{"compound": "C6H2Al2Cl2O4", "space_group": "P-1", "method": "DD-r2SCANH", "calculated band gap [eV]": 4.70}
{"compound": "Pb2CSn", "space_group": "Ama2", "method": "DFT (PBEsol)", "volume [Å³ per atom]": 25.1}
{"compound": "Zr2P2Te", "space_group": "Immm", "method": "M11-L", "density of states within about 0.2 eV of the Fermi level [states/eV per atom]": 0.063}
{"compound": "Sr2Zn4Ga3Sn", "space_group": "P-4m2", "system": "at p = 4 GPa", "method": "DFT (PBEsol)", "density of states within about 0.2 eV of the Fermi level [states/eV per atom]": 0.323}
{"compound": "UPS", "space_group": "I4/mmm", "method": "MACE-MPA-0 (machine-learned potential)", "remark": "without LO-TO splitting", "highest zone-center phonon frequency [cm⁻¹]": 288}
{"compound": "In7P4As3", "space_group": "R3m", "system": "R3m order with 29% unlike pairs", "method": "GW (G0W0 from r2SCAN)", "calculated band gap [eV]": 0.76}
{"compound": "kesterite Cu2ZnGeS4", "space_group": "I-4", "system": "-2% uniaxial strain along [110]", "method": "hybrid DFT (HSE06)", "calculated band gap [eV]": 1.99, "measured": "unstrained Cu2ZnGeS4 (I-4): band gap 2.11 eV (10 K, optical transmission)"}
{"compound": "LuMn2Sn2", "space_group": "I4/mmm", "system": "under biaxial strain of -1.5% in the (100) plane", "method": "HISS", "remark": "not the ground state", "calculated band gap [eV]": 0.00}
{"compound": "Sc4InGaC2", "space_group": "R-3m", "method": "DFT (r2SCAN)", "density [g/cm³]": 4.521, "mean distance to the nearest neighbour [Å]": 2.493, "lattice constant a [Å]": 3.322, "lattice constant c [Å]": 44.76, "mean distance from the Sc site to its 3 nearest neighbours [Å]": 2.279}
{"compound": "Ge5C", "space_group": "Fmmm", "system": "on the lattice of Si5C", "method": "SG4", "density of states within about 0.4 eV of the Fermi level [states/eV per atom]": 0.161}
{"compound": "ordered Sn1.5Ge0.5N", "space_group": "P63/mmc", "method": "DFT (r2SCAN)", "density of states within about 0.4 eV of the Fermi level [states/eV per atom]": 0.331}
{"compound": "CaBaTi2O6", "space_group": "P4mm", "system": "in the CaPbTi2O6 lattice", "method": "DFT (r2SCAN)", "mean distance from the Ba site to its 8 nearest neighbours [Å]": 2.746}